DFT-HSE06 gives monoclinic Ag₂B₂Se₃S (space group #5) a computed min. direct gap of 2.56 eV and a computed E_gap with SO coupling of 2.53 eV.

DFT-HSE06 gives wurtzite aluminium antimonide a computed min. direct gap of 1.64 eV, a computed E_gap with SO coupling of 1.41 eV and a computed spin-orbit-corrected direct band-gap energy of 1.41 eV. Measurements on AlSb (zincblende, F-43m) find a smallest direct gap of 2.2 eV (300 K) and a band gap of 1.6 eV (0 K).

DFT-HSE06 gives monoclinic magnesium metagermanate (space group #11) a computed min. direct gap of 5.22 eV and a computed E_gap with SO coupling of 5.09 eV. In the lab, MgGeO3 (Pbca) shows an optical gap of 5.68 eV (polycrystal, 295 K, diffuse reflectance).

DFT-HSE06 predicts that monoclinic Sn₂BaGeBr₈ (space group #10) has a computed min. direct gap of 2.83 eV, a computed E_gap with SO coupling of 2.30 eV and a computed spin-orbit-corrected direct band-gap energy of 2.77 eV.

r2SCAN+U predicts that cubic CeLiCs₂I₆ (space group #225) has a computed min. direct gap of 2.08 eV and a computed E_gap with SO coupling of 2.01 eV.

DFT-HSE06 gives rhombohedral PaNaN₂ (space group #166) a computed min. direct gap of 3.83 eV, a computed E_gap with SO coupling of 3.15 eV and a computed spin-orbit-corrected direct band-gap energy of 3.40 eV.

DFT-HSE06 gives orthorhombic ZnMgRb₂P₂ (space group #72) a computed min. direct gap of 1.88 eV and a computed E_gap with SO coupling of 1.80 eV.

DFT-HSE06 gives monoclinic K₂Sb₂SO₄F₆ (space group #14) a computed min. direct gap of 5.82 eV, a computed E_gap with SO coupling of 5.77 eV and a computed spin-orbit-corrected direct band-gap energy of 5.77 eV.

DFT-HSE06 gives monoclinic U₂ScLi₃Se₆ (space group #12) a computed min. direct gap of 0.66 eV.

r2SCAN+rVV10 gives monoclinic NpB₂O₆ (space group #5) a computed min. direct gap of 1.10 eV and a computed E_gap with SO coupling of 0.78 eV.

r2SCAN+rVV10 gives antiperovskite Rb3AuO (space group Pm-3m) a computed min. direct gap of 0.28 eV and a computed E_gap with SO coupling of 0.14 eV.

DFT-r2SCAN gives TiFeCoAl (space group F-43m) a computed min. direct gap of 0.43 eV.

DFT-HSE06 gives monoclinic TiCu₂S₃ (space group #9) a computed min. direct gap of 1.54 eV and a computed E_gap with SO coupling of 1.35 eV.

DFT-HSE06 gives C26H24Cl2N8NiO10S2 (space group P-1) a computed min. direct gap of 3.53 eV.

DFT-r2SCAN gives monoclinic TcCa₂K₃O₆ (space group #12) a computed min. direct gap of 0.42 eV.

DFT-HSE06 gives monoclinic V₄BaO₈ (space group #12) a computed min. direct gap of 1.69 eV.